At the PBEsol level, Ag2Cu5 [I4/mmm] (started as Immm) shows an enthalpy of formation of 0.05 eV/atom. According to MACE-MPA-0+D3(BJ) (machine-learned potential), Sn4TeS7 [P3m1] (-1.5% biaxial strain in the (0001) plane) has a lowest Γ-point phonon frequency excluding acoustic modes (imaginary reported as negative) of 68.41 cm^-1. At the LMBJ level, MgGeO$_3$ (magnesium metagermanate) [R32] shows a calculated energy band gap of 5.18 eV. In experiments on MgGeO3 (Pbca), the optical gap is 5.68 eV (polycrystal, 295 K, diffuse reflectance). At the HSE06 level, NiVO$_4$ (nickel vanadium oxide) [C2/m] (+3% uniaxial deformation along [010]) shows a largest single-site spin moment (m$_{max}$) of 0.943 Bohr magnetons. According to PBEsol, Fe$_3$Ir intermetallic [P4/mmm] has an a-axis lattice constant of 4.123 Å, a cell length c of 2.883 Å, a crystallographic density D$_x$ of 12.19 g/cm3, an average distance from each atom to its closest neighbor of 2.516 Å, a distance from iron to the closest atom in its first coordination shell of 2.516 Å and a distance from iron to the furthest atom in its first coordination sphere of 2.516 Å. At the MACE-MPA-0 (machine-learned potential) level, ordered In$_{0.375}$Al$_{0.625}$P$_{0.125}$As$_{0.875}$ [Pm] shows an enthalpy of formation of -0.39 eV/atom. According to HSE06, WPdNi$_6$ intermetallic [P4/mmm] has an average volume per atom of 11.6 Å³ per atom. According to MACE-MPA-0 (machine-learned potential), LaSc$_2$Si$_4$ (lanthanum scandium silicide) [Immm] (biaxially strained by -1.5% in the (001) plane) has a ΔE vs. the undeformed cell of 5.439 meV atom⁻¹ and a mean biaxial stress (tension positive) of -3.047 GPa.